Computed values

r2SCAN+U gives double perovskite MnNiTl2O6 a site magnetic moment (max.) of 2.77 μB, a saturation magnetic polarisation Js of 0.53 T and a lowest energy among non-FM spin configurations, referenced to FM of 14 meV per magnetic atom. r2SCAN+U predicts that triclinic Ta2ZnCu4SbO12 [P1] has a site magnetic moment (max.) of 0.69 μB, a saturation magnetic polarisation Js of 0.00 T and a lowest energy among non-FM spin configurations, referenced to FM of -3.7 meV per magnetic atom. DFT-r2SCAN predicts that VTc3 [Fm-3m] has a site magnetic moment (max.) of 0.65 μB, a saturation magnetic polarisation Js of 0.14 T, an absolute DOS spin polarization at EF of 23 % and a lowest energy among non-FM spin configurations, referenced to FM of 13 meV per magnetic atom. DFT-r2SCAN gives orthorhombic Sc3BN [Imm2] (remark: the magnetic order is undecided) a site magnetic moment (max.) of 0.11 μB, a saturation magnetic polarisation Js of 0.14 T and an absolute DOS spin polarization at EF of 12 %. r2SCAN+U gives double perovskite CoCa2TeO6 a site magnetic moment (max.) of 2.62 μB, a saturation magnetic polarisation Js of 0.00 T and a lowest energy among non-FM spin configurations, referenced to FM of -7 meV per magnetic atom. In experiments on CoCa2TeO6 (P21/c), the ordered moment is 2.37 μB (for Co, 2.2 K, neutron powder diffraction). DFT-r2SCAN predicts that FeCr2Te4 [C2/m] has a site magnetic moment (max.) of 3.28 μB, a saturation magnetic polarisation Js of 0.67 T, an absolute DOS spin polarization at EF of 36 % and a lowest energy among non-FM spin configurations, referenced to FM of 15 meV per magnetic atom. r2SCAN+U gives rhombohedral Ta3CoCu4O12 [R3] a site magnetic moment (max.) of 2.61 μB, a saturation magnetic polarisation Js of 0.00 T and a lowest energy among non-FM spin configurations, referenced to FM of -2 meV per magnetic atom. r2SCAN+U gives monoclinic Mo2NaRbO4 [P2/m] a site magnetic moment (max.) of 1.79 μB, a saturation magnetic polarisation Js of 0.00 T and a lowest energy among non-FM spin configurations, referenced to FM of -65 meV per magnetic atom. DFT-r2SCAN gives orthorhombic Co4Mn3Ge6 [Cmm2] a site magnetic moment (max.) of 3.99 μB, a saturation magnetic polarisation Js of 0.70 T, an absolute DOS spin polarization at EF of 16 % and a lowest energy among non-FM spin configurations, referenced to FM of 8 meV per magnetic atom. r2SCAN+U gives orthorhombic Sn2FeSbO8 [Cmmm] a site magnetic moment (max.) of 4.03 μB, a saturation magnetic polarisation Js of 0.00 T and a lowest energy among non-FM spin configurations, referenced to FM of -15 meV per magnetic atom. DFT-r2SCAN gives hexagonal BiMn2Te [P-6m2] a site magnetic moment (max.) of 4.27 μB, a saturation magnetic polarisation Js of 0.00 T, an absolute DOS spin polarization at EF of 0.00 % and a lowest energy among non-FM spin configurations, referenced to FM of -14 meV per magnetic atom. r2SCAN+U gives Y5V2O12 [P-1] a site magnetic moment (max.) of 0.40 μB, a saturation magnetic polarisation Js of 0.00 T and a lowest energy among non-FM spin configurations, referenced to FM of -4 meV per magnetic atom. r2SCAN+U predicts that monoclinic Mn2CoCsO6 [C2/m] (remark: the magnetic order is undecided) has a site magnetic moment (max.) of 2.66 μB, a saturation magnetic polarisation Js of 0.47 T and a lowest energy among non-FM spin configurations, referenced to FM of 0.0 meV per magnetic atom. DFT-r2SCAN predicts that orthorhombic LiNaN2 [Pnma] has a site magnetic moment (max.) of 0.33 μB, a saturation magnetic polarisation Js of 0.00 T and a lowest energy among non-FM spin configurations, referenced to FM of -109 meV per magnetic atom. DFT-r2SCAN gives tetragonal RhCoFe2 [P4/mmm] a site magnetic moment (max.) of 3.28 μB, a saturation magnetic polarisation Js of 2.15 T, an absolute DOS spin polarization at EF of 53 % and a lowest energy among non-FM spin configurations, referenced to FM of 197 meV per magnetic atom. DFT-r2SCAN predicts that tetragonal FeDyB4 [P4/mmm] (remark: 4f moments left out) has a site magnetic moment (max.) of 1.23 μB, a saturation magnetic polarisation Js of 0.00 T, an absolute DOS spin polarization at EF of 0.00 % and a lowest energy among non-FM spin configurations, referenced to FM of -71 meV per magnetic atom. r2SCAN+U gives monoclinic VCrLi4O6 [C2] a site magnetic moment (max.) of 2.33 μB, a saturation magnetic polarisation Js of 0.00 T and a lowest energy among non-FM spin configurations, referenced to FM of -3 meV per magnetic atom. DFT-r2SCAN predicts that CeTiN2 [C2/m] (remark: the magnetic order is undecided) has a site magnetic moment (max.) of 0.09 μB, a saturation magnetic polarisation Js of 0.03 T, an absolute DOS spin polarization at EF of 12 % and a lowest energy among non-FM spin configurations, referenced to FM of 0.0 meV per magnetic atom. DFT-r2SCAN gives V2Au3N [P-3m1] a site magnetic moment (max.) of 0.87 μB, a saturation magnetic polarisation Js of 0.00 T, an absolute DOS spin polarization at EF of 0.00 % and a lowest energy among non-FM spin configurations, referenced to FM of -21 meV per magnetic atom. DFT-HSE06 predicts that rhombohedral Nb3ScO6 [R-3] has a site magnetic moment (max.) of 0.15 μB and a saturation magnetic polarisation Js of 0.00 T. r2SCAN+rVV10 gives Gd2FeIrB4 [P21/m] (remark: the magnetic order is undecided) a site magnetic moment (max.) of 7.05 μB, a saturation magnetic polarisation Js of 1.50 T, an absolute DOS spin polarization at EF of 52 % and a lowest energy among non-FM spin configurations, referenced to FM of -57 meV per magnetic atom. r2SCAN+rVV10 gives MgInN2 [I-42d] a site magnetic moment (max.) of 0.44 μB, a saturation magnetic polarisation Js of 0.20 T, an absolute DOS spin polarization at EF of 100 % and a lowest energy among non-FM spin configurations, referenced to FM of 16 meV per magnetic atom. r2SCAN+U predicts that triclinic Pt2PdCuO7 [P-1] has a site magnetic moment (max.) of 0.65 μB, a saturation magnetic polarisation Js of 0.00 T and a lowest energy among non-FM spin configurations, referenced to FM of -8.8 meV per magnetic atom. r2SCAN+rVV10 predicts that trigonal Al2MnSb2Te [P3m1] has a site magnetic moment (max.) of 4.33 μB, a saturation magnetic polarisation Js of 0.00 T and a lowest energy among non-FM spin configurations, referenced to FM of -91 meV per magnetic atom.